* N-phase sodium niobium oxide: SevenNet-l3i5+D3(BJ) (machine-learned potential) volume per atom 12.2 Å³/atom; vs experiment: volume 11.93 Å³/atom (84 K, diffraction)
* Al3InGa2N6 [P1]: LDA volume per atom 11.3 Å³/atom